1. Hf<sub>3</sub>SSe<sub>4</sub>Te in No. 156, uniaxial strain ε = +1% along [11-20]: rVV10 density of states within about 0.2 eV of the Fermi level 0.203 states/eV per atom, energy relative to the unstrained cell 0.729 meV/atom, uniaxial stress, positive in tension 0.959 GPa
2. Ca<sub>2</sub>S<sub>5</sub>O in No. 5: GGA-PBEsol electron effective mass 0.89 m_e
3. KGaTe<sub>2</sub> in No. 122: r²SCAN0 volume 36.0 Å³/atom
4. PdPt<sub>7</sub>Si<sub>4</sub> in No. 121: HSE lowest optical phonon at the zone centre (negative if imaginary) 79.39 cm⁻¹
5. GdCuO<sub>2</sub> in No. 194: GGA-PBEsol electron effective mass 3.83 m_e
6. FeGeN<sub>2</sub> in No. 194: r²SCAN lowest optical phonon at the zone centre (negative if imaginary) 73.63 cm⁻¹
7. AgAlSe<sub>2</sub> in No. 156, uniaxial strain ε = -0.75% along [1-100]: PBE0 (remark: without LO-TO splitting) highest zone-center phonon 371 cm-1
8. Mg6Pd2Al in P-3m1: r²SCAN density 3.954 g/cm³, mean distance to the nearest neighbour 2.769 Å, lattice constant a 4.650 Å, lattice constant c 8.647 Å, mean distance from the Al site to its 8 nearest neighbours 2.806 Å
9. PbGeTe<sub>4</sub> in No. 97, under biaxial strain of +1% in the (001) plane: r²SCAN strain normal to the (001) plane -0.890 %
10. NiPtCu<sub>8</sub> in No. 83, under biaxial strain of +1.6% in the (001) plane: HSE theoretical band gap 0.00 eV
11. WZ InP, uniaxial strain ε = -0.8% along [11-20]: r²SCAN theoretical band gap 1.07 eV [experiment: InP (P63mc): band gap 1.42 eV (nanostructure, 300 K, photoluminescence)]
12. InGa<sub>2</sub>PAs<sub>2</sub> in No. 8: HSE (remark: doubtful: it includes the strain energy of another functional's geometry) formation energy -0.42 eV/atom
13. Hf<sub>3</sub>ZrGa<sub>2</sub>C<sub>2</sub> in No. 156: r²SCAN formation energy -0.87 eV/atom
14. Sc7GaN8 in Cmmm: r²SCAN (remark: without LO-TO splitting) highest zone-center phonon 663 cm-1
15. AlGaN2 in Pmc21: GGA-PBEsol volume 10.9 Å³/atom
16. TiZrGe in No. 129: r²SCAN volume 18.5 Å³/atom